First-principles data

Q: What does PET-OMAD-S (machine-learned potential) give for cubic Sr3MgGe2 (space group Pn-3m)?
A: The volume is 33.0 Å³/atom.

Q: What does PET-OMat-S (machine-learned potential) give for Zn5SSe4 (space group I-4)?
A: The energy of formation is -0.73 eV/atom.

Task: estimate the Stillinger-Weber (force field) result for tetragonal ordered ZnS0.8Te0.2 (space group I-4m2).
Answer: shear modulus (Hill average) 26.67 GPa, Young's modulus (Hill average) 72.68 GPa, elastic constant C11 159.7 GPa, elastic constant C12 62.11 GPa, elastic constant C13 67.73 GPa and elastic constant C33 99.49 GPa

Task: estimate the GGA-PBEsol result for monoclinic Rb2PdSeS (space group C2/m) (remark: doubtful).
Answer: static permittivity 9.8

Task: estimate the r²SCAN+D3(BJ) result for trigonal PtSnTe3S (space group P3m1) (-1% uniaxial deformation along [11-20]).
Answer: lattice constant a 4.006 Å, lattice constant c 11.40 Å, density 7.690 g/cm³, mean distance to the nearest neighbour 2.721 Å, shortest distance from S to its first shell of neighbours 2.694 Å and longest distance from S to its first shell of neighbours 2.708 Å

Task: estimate the M06-HF result for tetragonal ordered Sc0.25Ga0.5Al0.25N (space group I-4).
Answer: theoretical band gap 9.78 eV

Task: estimate the r²SCAN result for cubic Ti2NbCu (space group Fm-3m).
Answer: density of states within about 0.2 eV of the Fermi level 0.896 states/eV per atom, mean Fermi velocity 2.778 10⁵ m/s, Drude plasma energy (mean over directions) 3.890 eV and resistivity times mean free path, ρλ (mean over directions) 10.38 10⁻¹⁶ Ω m²

Task: estimate the PET-OMat-S (machine-learned potential) result for tetragonal GaAl2Sb3 (space group I-4m2).
Answer: lowest optical phonon at the zone centre (negative if imaginary) 60.02 cm⁻¹, mean lattice thermal conductivity at 300 K 28.82 W/(m K), lattice thermal conductivity across the c axis at 300 K 31.06 W/(m K) and mean lattice thermal conductivity at 300 K with a single isotope of each element 29.25 W/(m K)

Task: estimate the vdW-DF-C09 result for rhombohedral lead titanium oxide (space group R3c).
Answer: volume 12.3 Å³/atom
Experimentally, PbTiO3 (P4mm) has a volume of 12.67 Å³/atom (158 K, diffraction).

Task: estimate the r²SCAN result for In7As2Sb5 (space group R3m).
Answer: volume 33.3 Å³/atom

Task: estimate the rev-vdW-DF2 result for trigonal diphosphorus triselenide (space group P-3m1).
Answer: lowest optical phonon at the zone centre (negative if imaginary) 58.34 cm⁻¹

Task: estimate the vdW-DF-C09 result for cubic Ca3AlO (space group Pm-3m).
Answer: theoretical band gap 0.00 eV

Q: What does DFT-LDA give for cubic Li3VSe4 (space group P-43m)?
A: The hole mass (harmonic mean over directions) is 1.456 m_e.

Q: What does PET-MAD-S 1.6 (machine-learned potential) give for cubic Fr2NaGaF6 (space group Fm-3m)?
A: The volume is 17.6 Å³/atom.

Task: estimate the GAM result for ScInAl2N4 (space group R3m).
Answer: shear modulus (Hill average) 103.9 GPa, Young's modulus (Hill average) 264.5 GPa, elastic constant C11 361.8 GPa, elastic constant C12 136.3 GPa and elastic constant C13 78.85 GPa

Q: What does GGA-PBEsol give for TmBi2O4Br (space group P4/mmm) (-0.75% biaxial strain in the (001) plane)?
A: The theoretical band gap is 0.00 eV.

Q: What does MACE-MPA-0 (machine-learned potential) give for trigonal Pd2Mg3 (space group P-3m1)?
A: The energy of formation is -0.56 eV/atom.

Task: estimate the r²SCAN result for hexagonal Li6PN (space group P-6m2) (1/1 superlattice).
Answer: volume 11.6 Å³/atom

Q: What does PBE0 give for cubic spinel cadmium indium oxide (uniaxial [001] strain of +1%, laterally clamped)?
A: The lowest optical phonon at the zone centre (negative if imaginary) is 90.09 cm⁻¹.

Q: What does HSE give for tetragonal NaClF (space group I4/mmm)?
A: The theoretical band gap is 3.64 eV.

Task: estimate the HSE result for tetragonal BaMgAl3 (space group I-4m2) (-1% uniaxial deformation along [100]).
Answer: volume 24.9 Å³/atom

Q: What does r²SCAN+SOC give for cubic ordered NaBa0.75Sr0.25As (space group P-43m)?
A: The volume is 34.0 Å³/atom.

Task: estimate the r²SCAN result for tetragonal Zr2ReRh (space group P4/mmm) (cell parameters taken from Zr2FeRh).
Answer: density of states within about 0.2 eV of the Fermi level 0.272 states/eV per atom

Q: What does rVV10 give for trigonal TiVTaS6 (space group P3m1)?
A: The lowest optical phonon at the zone centre (negative if imaginary) is -48.74 cm⁻¹.